First-principles data

Q: What does SevenNet-l3i5 (machine-learned potential) give for β-Sn [I41/amd] (uniaxially strained by +1% along [100]) (remark: without LO-TO splitting)?
A: The ω_max(Γ) is 105 cm^-1.
Experiment gives Sn (β-Sn, I41/amd) a highest zone-centre phonon of 126.6 cm⁻¹ (Γ5 mode, zero-pressure value of fit to pressure data, Raman spectroscopy).

Task: estimate the DFT (PBEsol) result for HfSiGe2O8 [Pmmm].
Answer: mh* (harmonic average over directions) 1.802 m_e, G_Hill 122.6 GPa, isotropic Young's modulus in the Voigt–Reuss–Hill (VRH) scheme 312.6 GPa, Poisson's ratio νH in the Hill approximation 0.275 and longitudinal wave velocity of the polycrystalline aggregate 7.683 km/s

Q: What does HSE06 hybrid DFT give for BaO3 [Aea2]?
A: The mass density is 4.536 g/cm3, the average nearest-neighbor distance is 1.746 angstrom, the cell length b is 7.061 angstrom, the cell length c is 6.382 angstrom and the ⟨dNN⟩ (Ba site, 12-fold coordination) is 2.980 angstrom.

Task: estimate the DFT-LDA result for Cu2CdCl4 [P-42m].
Answer: mh* (harmonic average over directions) 1.252 m_e

Task: estimate the PET-OMat-S (machine-learned potential) result for AuSiAs [R3m] (remark: without LO-TO splitting).
Answer: ω_max(Γ) 464 cm^-1

Task: estimate the DFT (PBEsol) result for Ca2GaSn [P4/mmm].
Answer: DOS near EF (about ±0.2 eV) 0.407 states/eV per atom, average band velocity magnitude at EF 7.830 10⁵ m/s, G_Hill 18.70 GPa, isotropic Young's modulus in the Voigt–Reuss–Hill (VRH) scheme 48.64 GPa, c11 77.47 GPa and c12 5.82 GPa

Task: estimate the r2SCAN meta-GGA result for Hf2CN4 [P-3m1].
Answer: mh* (harmonic average over directions) 1.410 m_e, G_Hill 31.97 GPa, isotropic Young's modulus in the Voigt–Reuss–Hill (VRH) scheme 90.67 GPa, c11 242.7 GPa and c12 172.3 GPa

Task: estimate the HSE06 hybrid DFT result for Ca6Sn2NF [Fm-3m].
Answer: mass density 3.592 g/cm3, average nearest-neighbor distance 2.600 angstrom, a-axis length 9.812 angstrom and mean interatomic distance between tin and its 12 nearest neighbouring atoms 3.470 angstrom

Task: estimate the rigid-ion Morse (force field) result for Ni4SnSiO8 [F-43m] (at 2 GPa).
Answer: lowest zone-centre optic mode frequency (negative when imaginary) 135.1 cm^-1

Q: What does DFT (PBEsol) give for ordered Sr0.5Ca1.5Ag3Ga [R3m] (remark: without LO-TO splitting)?
A: The ω_max(Γ) is 191 cm^-1.

Task: estimate the M08-HX result for SrCu2SiS3Se [P1] ((001) plane strained biaxially by -0.8%).
Answer: theoretical smallest valence-to-conduction band gap at the same k-point 5.075 eV

Task: estimate the r2SCAN meta-GGA result for Tl2LiAgThO4 [Cm] (remark: without LO-TO splitting).
Answer: ω_max(Γ) 669 cm^-1

Q: What does PET-OMat-S (machine-learned potential) give for HfCu4Al3 [P4/mmm]?
A: The formation energy from the elements is -0.26 eV/atom.

Q: What does vdW-DF2 give for MnCoZn4 [P4/mmm] (uniaxially strained by -1% along [100])?
A: The DOS near EF (about ±0.2 eV) is 0.552 states/eV per atom, the spin polarization P close to the Fermi level is -17.86 % and the maximum site-projected spin moment is 2.452 Bohr magnetons.

Task: estimate the MACE-MPA-0 (machine-learned potential) result for zinc-blende HgSe (ε = -1.5% along [111], all other strain components zero).
Answer: lowest zone-centre optic mode frequency (negative when imaginary) 107.4 cm^-1

Q: What does PET-OMat-S (machine-learned potential) give for HfVSi2O7 [C2] (at 1.5 GPa)?
A: The lowest zone-centre optic mode frequency (negative when imaginary) is 133.6 cm^-1.

Q: What does rev-vdW-DF2 give for YScAlN3 [P3m1] (uniaxially strained by +1.6% along [1-100])?
A: The E_strain is 2.309 meV/atom and the axial stress under uniaxial loading (tensile positive) is 4.060 GPa.

Q: What does DFT (PBEsol) give for AuCoS2 [P63/mmc]?
A: The G_Hill is 45.27 GPa, the isotropic Young's modulus in the Voigt–Reuss–Hill (VRH) scheme is 121.3 GPa, the c11 is 171.8 GPa, the c12 is 69.72 GPa and the c13 is 88.97 GPa.

Q: What does r²SCAN+rVV10 give for AuTlI3Br [Cc]?
A: The effective mass of electrons is 0.43 m_e.

Task: estimate the DFT (PBEsol) result for Cu2ZnY2Se5 [Cm] (remark: doubtful).
Answer: relative permittivity εr (electronic contribution, averaged over directions) 9.608 and directionally averaged long-wavelength refractive index 3.100

Task: estimate the HSE06 hybrid DFT result for SrAg2Se2 [I4/mmm].
Answer: mass density 6.453 g/cm3, average nearest-neighbor distance 2.893 angstrom, a-axis length 4.092 angstrom, cell length c 14.18 angstrom and ⟨dNN⟩ (Se site, 4-fold coordination) 2.783 angstrom

Q: What does PBE0 give for Li2O [P42/mnm] ((110)-plane biaxial strain: -3.6%, cell clamped out of plane)?
A: The theoretical band-gap energy is 5.79 eV.
In the lab, unstrained Li2O (Fm-3m) shows an optical gap of 6.6 eV (optical absorption).

Task: estimate the DFT (PBEsol) result for ordered K0.5Na1.5CuAs [Pm].
Answer: longitudinal wave velocity of the polycrystalline aggregate 3.712 km/s, polycrystalline transverse sound velocity 2.036 km/s and Debye characteristic temperature from elastic data 240.2 K

Task: estimate the HSE06 hybrid DFT result for Zn4CuGaAs [P4/mmm].
Answer: theoretical band-gap energy 0.00 eV

Task: estimate the HSE06 hybrid DFT result for SrAg2SnSi [I4mm].
Answer: theoretical band-gap energy 0.00 eV

Task: estimate the vdW-DF2 result for BeZnTe2 [Pmn21] (uniaxially strained by +1.2% along [001]).
Answer: atomic volume 28.0 Å^3/atom

Q: What does MACE-MPA-0 (machine-learned potential) give for SrZnOTe [P63mc] ((10-10) plane strained biaxially by -0.75%)?
A: The E_strain is 0.653 meV/atom and the average in-plane normal stress (+ tensile, − compressive) is -0.591 GPa.

Task: estimate the HSE06 hybrid DFT result for CrB-type NbB ((001) plane strained biaxially by -0.8%) (remark: without LO-TO splitting).
Answer: ω_max(Γ) 594 cm^-1

Q: What does LDA (VWN) give for Co4GaAl2Sn [Pmmm]?
A: The net magnetic moment μ is 0.18 Bohr magnetons per atom.

Task: estimate the DFT (PBEsol) result for CsLi2P [Pmmn] (remark: doubtful).
Answer: mh* (harmonic average over directions) 0.525 m_e

Q: What does PET-OMat-S (machine-learned potential) give for La2AgAuIn2Ga4 [C2] ((001) plane strained biaxially by -1.6%) (remark: without LO-TO splitting)?
A: The ω_max(Γ) is 226 cm^-1.

Task: estimate the DFT (PBEsol) result for Ti2Ru3Al [P4/mmm] ((001)-plane biaxial strain: +3.6%, cell clamped out of plane).
Answer: lowest zone-centre optic mode frequency (negative when imaginary) 100.1 cm^-1